Calculated properties

LiRhSe2 in P-3m1 / r2SCAN+rVV10 / mass per unit volume: 6.27 g/cc / energy above the convex hull of competing phases: -3 meV/atom / cohesive energy Ec: 4.07 eV per atom
hexagonal PaUMo2B6 in P-6m2 / GGA-PBE / computed Eg: 0.00 eV
LiPbAlF6 in P6322 / r²SCAN / computed Eg: 5.82 eV
monoclinic LiGd2VO6 in P2_1/c / GGA-PBE / maximum atomic magnetic moment μ_max: 6.79 μB / net magnetization: 0.00 T / FM stabilisation energy against the most favourable competing order: -3 meV per magnetic atom
(NHCl2)(Cl2) in C2/m / r2SCAN+D3 / computed minimum vertical gap between the valence and conduction bands: 2.74 eV
tetragonal CsMn2CuAs2 in P4/nmm / r2SCAN+rVV10 / cell volume per atom: 22.0 Å3/atom
monoclinic barium metaphosphate (BaP2O6) in Pc / HSE / computed minimum vertical gap between the valence and conduction bands: 7.23 eV
tetragonal Ca3Fe2O6 in I4/mmm / r²SCAN / mass per unit volume: 4.01 g/cc / energy above the convex hull of competing phases: 31 meV/atom / cohesive energy Ec: 5.50 eV per atom
tetragonal RaMgCl4 in I4_1/a / r2SCAN+rVV10 / net magnetization: 0.00 Bohr magnetons per atom
tetragonal Na2CdCl4 in I-42d / r2SCAN+rVV10 / net magnetization: 0.00 Bohr magnetons per atom
rhombohedral ZnFe3O6 in R-3 / r2SCAN+U / cell volume per atom: 10.1 Å3/atom
tetragonal NdRh2Si2 in I4/mmm / r²SCAN / shear modulus: 92.1 GPa / E: 230 GPa
tetragonal CaLaFeO4 in I4mm / r²SCAN / formation energy: -2.86 eV per atom
vacancy-ordered double perovskite rubidium hexaiodoplatinate(IV) / HSEsol / net magnetization: 0.00 Bohr magnetons per atom
tetragonal PbThOS2 in P4/nmm / HSE / computed Eg: 1.71 eV
Si in I41/a / r²SCAN / cell volume per atom: 18.2 Å3/atom [experiment: Si (Fd-3m): volume = 20.02 Å³/atom (298 K, diffraction)]
Li2TeF6 in P31m / r²SCAN / cell volume per atom: 11.4 Å3/atom
Ti3In in Pm-3m / GGA-PBE / net magnetization: 0.00 Bohr magnetons per atom
orthorhombic ScFeCo in Imma / GGA-PBE / maximum atomic magnetic moment μ_max: 2.12 μB / net magnetization: 0.75 T / magnitude of the spin polarization at the Fermi level: 45 % / FM stabilisation energy against the most favourable competing order: 55 meV per magnetic atom
tetragonal LiMnGaF6 in P4_2nm / r2SCAN+U / mass per unit volume: 3.99 g/cc / energy above the convex hull of competing phases: 9 meV/atom
trigonal Ac2O2S in P-3m1 / r²SCAN / mass per unit volume: 7.77 g/cc / energy above the convex hull of competing phases: -117 meV/atom / cohesive energy Ec: 6.55 eV per atom
NaCu4S4 in P-3m1 / r2SCAN+rVV10 / mass per unit volume: 4.37 g/cc / energy above the convex hull of competing phases: 71 meV/atom / cohesive energy Ec: 3.74 eV per atom / DOS at EF: 0.96 per eV per atom
orthorhombic lithium tellurate (Li2TeO4) in Imma / r2SCAN+rVV10 / shear modulus: 45 GPa / E: 114 GPa
rhombohedral Ba2PdTe in R-3m / r2SCAN+rVV10 / net magnetization: 0.00 Bohr magnetons per atom